formula & symmetry & system & method & remark & computed smallest direct gap [eV] & measured \\
\hline
(100)-oriented orthorhombic Ba2Bi2Sn surface & Cmc2_1 & 7.0 Å film & HISS & - & 0.365 & - \\
MgHgI2 & - & (11-20) film, about 8 Å thick (on the ordered crystal's own axes), with Br for the outermost I & r2SCAN+D3(BJ) & - & 2.471 & - \\
B4PAs2Sb & R3m & - & r2SCAN+rVV10 & - & 1.881 & - \\
Be3N2 & - & film with its surfaces parallel to the (10-10) planes, about 7 Å thick, with Mg for the outermost Be & HSE06 & - & 1.832 & - \\
hexagonal CdO & P6_3/m & - & GGA-PBEsol & doubtful: the gap is so narrow that the bands may be crossed or inverted & 0.116 & CdO (rocksalt, Fm-3m): smallest direct gap = 2.3 eV (optical band gap) \\
(001)-oriented monoclinic Cs2Po5 surface & C2/m & 5.3 Å film & HSEsol & - & 1.076 & - \\
(110)-oriented orthorhombic Bi2MgSr2 surface & Cmc2_1 & 9.4 Å film & GGA-PBEsol & - & 0.561 & - \\
NaReO4 & I41/a & - & HSE06@PBE & - & 5.182 & - \\
(010)-oriented orthorhombic HgO3Zn2 surface & Fdd2 & 15.3 Å film & r²SCAN & - & 0.498 & - \\
(001)-oriented cubic BiIrSe surface & P2_13 & 12.6 Å film & r2SCAN+D3(BJ)-ATM & - & 0.464 & - \\
Ca2V2O7 & C2/m & - & HSE06 & - & 5.062 & Ca2V2O7 (P-1): band gap = 2.67 eV (powder, UV-visible absorption edge) \\
(001)-oriented orthorhombic Ca2S4Si surface & Fddd & 11.2 Å film & GGA-PBEsol & - & 2.621 & - \\
trigonal Br6LiRb2Rh & P-3m1 & - & GGA-PBEsol & - & 1.426 & - \\
LiSrBi & P4/nmm & (100) surface, 12.0 Å film & HSE06 & - & 0.712 & - \\
(001)-oriented tetragonal Br2K2ORb2 surface & I4/mmm & 8.6 Å film & r2SCAN+D4 & - & 1.645 & - \\
(110)-oriented monoclinic As4CaIn2Sr2 surface & C2/m & 8.1 Å film & HSE06 & - & 0.618 & - \\
AgGaTe2 & R3m & (11-20) surface, 6.7 Å film & HSE06 & - & 1.082 & bulk AgGaTe2 (chalcopyrite, I-42d): band gap = 1.32 eV (direct) \\
Cs5F4Cl & C2/m & (100) surface, 12.5 Å film & EV93 & - & 3.171 & - \\
monoclinic Cl2HgO2Pb2 & C2/m & two-dimensional crystal, 1 layer & HSE03 & - & 3.969 & - \\
triclinic Bi3S4Sb3Te5 & P1 & - & sX-LDA & - & 0.817 & - \\
CdGa4Sb4S & R3m & (11-20) surface, 8.6 Å film & HSE06 & - & 1.709 & - \\
(100)-oriented tetragonal GaInNa2Se4 surface & I-4 & 6.7 Å film & HSEsol & - & 2.201 & - \\
SnTe & Pnma & sheet, 1 layer & rVV10 & - & 0.801 & SnTe (ferroelectric distorted rock salt, 1 unit cell thick, Fm-3m): band gap = 1.5 eV (few layers, film, 0.63 nm, (001) face, 4.7 K, scanning tunneling spectroscopy) \\
(11-20)-oriented hexagonal MgO surface & P6_3mc & 6.5 Å film & HISS & - & 5.376 & bulk MgO (Fm-3m): band gap = 7.8 eV \\